Calculated properties

crystal, symmetry, method, V/N [A^3/atom], experimental value
InPd₈Ge₂, Immm, DFT (r2SCAN), 16, -
In₂Ir₃Zr₂, R3̄m, DFT (r2SCAN), 19, -
In₂RuLi, Fm3̄m, r2SCAN+rVV10, 17, volume 16.69 Å³/atom (diffraction)
WNb, Cmmm, DFT (r2SCAN), 17, -
CdCuAgSiSe₄, I4̄, HSE06+D3, 23, -
NaGdCu6O8, Pm-3, r2SCAN+U, 11, -
IrHoSi₃, I4mm, DFT (r2SCAN), 17, -
Al₂Ba₃Ge₃, Cmcm, DFT (r2SCAN), 29, -
K₃YB₂O₆, Pnnm, DFT (r2SCAN), 15, -
ZnTaO3, P-1, r2SCAN+rVV10, 14, -
Y₂BC₂, I4/mmm, DFT (r2SCAN), 14, -
ordered In₀.₂Ga₀.₈, Imma, DFT (r2SCAN), 20, -
Sn₅Pd₃Na₂, Cmc2₁, DFT (r2SCAN), 22, -
Sc2ZrN3, C2/m, DFT (r2SCAN), 12, -
Zr₄CaN₅, I4/m, DFT (r2SCAN), 12, -
Y₂NaF₇, R3̄m, DFT (r2SCAN), 14, -